Calculated properties

Ag11MnO2 (C2/m, #12) by DFT (r2SCAN) -> net spin moment 0.00 Bohr magnetons per atom
hafnium oxyphosphate (I4/m, #87) by DFT (r2SCAN) -> net spin moment 0.00 Bohr magnetons per atom
HfMnPt2 (Fm-3m) by DFT (r2SCAN) -> net spin moment 1.17 Bohr magnetons per atom
Al4Zr3C6 (R-3m, #166) by DFT (PBE) -> net spin moment 0.00 Bohr magnetons per atom
VCaSiO4 (Imma, #74) by r2SCAN+U -> net spin moment 0.00 Bohr magnetons per atom
Tl2SiSe3 (P-1, #2) by HSEsol -> net spin moment 0.00 Bohr magnetons per atom
Fe2ZnSe4 (I-4, #82) by hybrid DFT (HSE06) -> net spin moment 0.00 Bohr magnetons per atom
Pt2Co (I4/mcm, #140) by DFT (PBE) -> net spin moment 0.93 Bohr magnetons per atom
SbSI (Pnma) by optB86b-vdW -> net spin moment 0.00 Bohr magnetons per atom
RuCoFeSi (F-43m, #216) by DFT (r2SCAN) -> net spin moment 1.25 Bohr magnetons per atom; vs measured: saturation moment per atom = 1.2 μB (5 K, isothermal magnetisation)
K2TlSbTe4 (I-42m) by r2SCAN+rVV10 -> net spin moment 0.00 Bohr magnetons per atom
HgTl2Se4 (Cmc21, #36) by r2SCAN+rVV10 -> net spin moment 0.00 Bohr magnetons per atom
MnPd3O4 (Cmmm) by r2SCAN+U -> net spin moment 0.00 Bohr magnetons per atom
PbLi2I4 (P3m1, #156) by optB86b-vdW -> net spin moment 0.00 Bohr magnetons per atom
EuGa2 (I41/amd) by DFT (PBE) -> net spin moment 2.38 Bohr magnetons per atom
LiMnO2 (P21/c) by DFT (PBEsol) -> net spin moment 0.00 Bohr magnetons per atom
scandium sesquichloride (C2/m, #12) by DFT (r2SCAN) -> net spin moment 0.00 Bohr magnetons per atom
PdCuF6 (C2, #5) by DFT (r2SCAN) -> net spin moment 0.12 Bohr magnetons per atom
MgCsAs (P63/mmc, #194) by r2SCAN+rVV10 -> net spin moment 0.00 Bohr magnetons per atom
FeGe2N4 (I-42d, #122) by DFT (r2SCAN) -> net spin moment 0.57 Bohr magnetons per atom
SnRhBa (P213, #198) by DFT (r2SCAN) -> net spin moment 0.00 Bohr magnetons per atom
AgTlS (P63/mmc, #194) by DFT (r2SCAN) -> net spin moment 0.00 Bohr magnetons per atom
BeNiHf (Cmcm, #63) by DFT (r2SCAN) -> net spin moment 0.00 Bohr magnetons per atom
sodium tetracyanidoborate (Fd-3m, #227) by DFT (r2SCAN) -> net spin moment 0.00 Bohr magnetons per atom